First-principles data

FeRu4AlB2 (space group P-6m2)
functional: r2SCAN
E_f: -0.21 eV per atom

MnS2 (space group R-3m)
functional: r²SCAN+rVV10
largest site-resolved magnetic moment: 2.92 μ_B
saturation magnetization: 0.00 T
energy of the lowest non-ferromagnetic order relative to the ferromagnetic state: -5 meV per magnetic atom
measured: MnS2 (pyrite, Pa-3): ordered moment = 5 μB (for Mn)

MgMn3O4 (space group P-43m)
functional: r2SCAN
average volume per atom: 12.6 Å3/atom

CaMgFeTe3 (space group Pmc21)
functional: r2SCAN
net spin moment: 0.00 μB per atom

LaMgAlTe4 (space group I-4)
functional: r²SCAN+rVV10
rigidity modulus: 19 GPa
Young's modulus E: 49 GPa

RuSi3 (space group P1)
functional: r2SCAN
E_f: -0.33 eV per atom

CaFeScO4 (space group Pmc21)
functional: r²SCAN+U
largest site-resolved magnetic moment: 3.98 μ_B
saturation magnetization: 0.00 T
energy of the lowest non-ferromagnetic order relative to the ferromagnetic state: -83 meV per magnetic atom

Zn4Sn5Bi6Te (space group F-43m)
functional: r²SCAN+rVV10
calculated density: 6.97 g/cm3
energy above the convex hull of competing phases: 61 meV/atom
atomization energy per atom: 2.62 eV per atom
total density of states (TDOS) at EF: 0.04 per eV per atom

(130)-oriented Ba2Fe3IrAs4 surface (space group Ibam)
functional: r2SCAN
specific surface energy: 0.96 J m-2

LaNbSe4 (space group P2/c)
functional: r²SCAN+rVV10
calculated density: 5.71 g/cm3
energy above the convex hull of competing phases: 119 meV/atom
atomization energy per atom: 5.04 eV per atom

TcCo3 (space group P63/mmc)
functional: r2SCAN
largest site-resolved magnetic moment: 1.49 μ_B
saturation magnetization: 0.00 T
spin polarization ratio at the Fermi energy (absolute value): 0.00 %
energy of the lowest non-ferromagnetic order relative to the ferromagnetic state: -48 meV per magnetic atom

CaCu2O3 (space group Pmmn)
functional: r2SCAN
largest site-resolved magnetic moment: 0.51 μ_B
saturation magnetization: 0.00 T
measured: ordered moment = 0.2 μB (orthorhombic pseudo-ladder, single crystal, for Cu, neutron diffraction)

Na7NbO6 (space group P213), (201) surface
functional: r2SCAN
remark: perhaps lowered by a distortion
specific surface energy: 0.63 J m-2

(321)-oriented Cs3SbTe4 surface (space group I-43m)
functional: r²SCAN+rVV10
remark: may be polar
specific surface energy: 0.30 J m-2

MoSbO4 (space group Pna21), bands: r2scan, kelvin: 600
functional: r²SCAN+DMFT on the frontier bands at 600 K
single-axis instantaneous local moment (frontier-band DMFT): 0.97 μ_B

La2TiWS6 (space group P-1), no spin
functional: r²SCAN+rVV10
E_f: -1.80 eV per atom

Cu4ZnO3 (space group C2)
functional: r2SCAN
net spin moment: 0.00 μB per atom

(210)-oriented Mo3Fe surface (space group Pm-3n)
functional: PBEsol
workfunction: 4.50 eV

AuZn2Bi (space group P4/nmm)
functional: r²SCAN+rVV10
E_f: -0.03 eV per atom

MgV2Se4 (space group P-3m1)
functional: r²SCAN+rVV10
E_f: -1.03 eV per atom

Y2(CN2)3 (space group R-3c)
functional: r²SCAN+rVV10
E_f: -0.95 eV per atom

Cu2IrO5 (space group Cmmm)
functional: r2SCAN
calculated density: 6.52 g/cm3
energy above the convex hull of competing phases: 100 meV/atom
atomization energy per atom: 4.30 eV per atom
total density of states (TDOS) at EF: 0.17 per eV per atom

Ta3N2 (space group P31m)
functional: r2SCAN
computed band gap Eg: 0.00 eV

Mn2IrPd (space group I4/mmm)
functional: r2SCAN
incompressibility: 167 GPa

(11-20)-oriented SrNiPd4 surface (space group P-6m2)
functional: r2SCAN
workfunction: 3.90 eV

Zn2GaSbN4 (space group I-4)
functional: r²SCAN+rVV10
E_f: -0.22 eV per atom

Pt2In2Te5 (space group P-3m1)
functional: r²SCAN+rVV10
average volume per atom: 27.9 Å3/atom

Ba2Ge (space group P-62m)
functional: r2SCAN
E_f: -0.60 eV per atom

TiWSn2 (space group C2/m)
functional: r2SCAN
E_f: -0.14 eV per atom

Hf2Zr2Mo3Mn5 (space group P-6m2)
functional: r2SCAN
E_f: -0.15 eV per atom

TeO2F2 (space group P21/c)
functional: r²SCAN+rVV10
calculated density: 5.32 g/cm3
energy above the convex hull of competing phases: -2 meV/atom
atomization energy per atom: 3.58 eV per atom

AgMoPO4F2 (space group C2)
functional: r²SCAN+U
computed smallest direct band-gap energy Eg,dir: 1.45 eV